Computed values

| Crystal | Symmetry | Case | Theory | Volume per atom [Å3/atom] | experiment |
|---|---|---|---|---|---|
| Al2AsInP2 | P3m1 | (10-10) in-plane biaxial strain of +4.5% | GFN1-xTB (tight binding) | 24.3 | - |
| AuMgZnZr | F-43m | - | PBEsol | 17.7 | - |
| Bi4S3Sb2 | P-3m1 | - | rVV10 | 29.7 | - |
| BiOS | I4/mmm | - | LDA | 18.3 | - |
| zinc-blende boron monophosphide | - | uniaxial strain ε = -2.4% along [001] | PET-OMAD-S (machine-learned potential) | 11.4 | unstrained BP (F-43m): volume = 11.68 Å³/atom (diffraction) |
| Ca2RhCuGa | Imm2 | at 1.5 GPa | r²SCAN+SOC | 20.1 | - |
| D03 triiron aluminide | - | - | r2SCAN | 12.1 | - |
| As3GaIn4Sb2 | R3m | - | PET-OMAD-S (machine-learned potential) | 29.7 | - |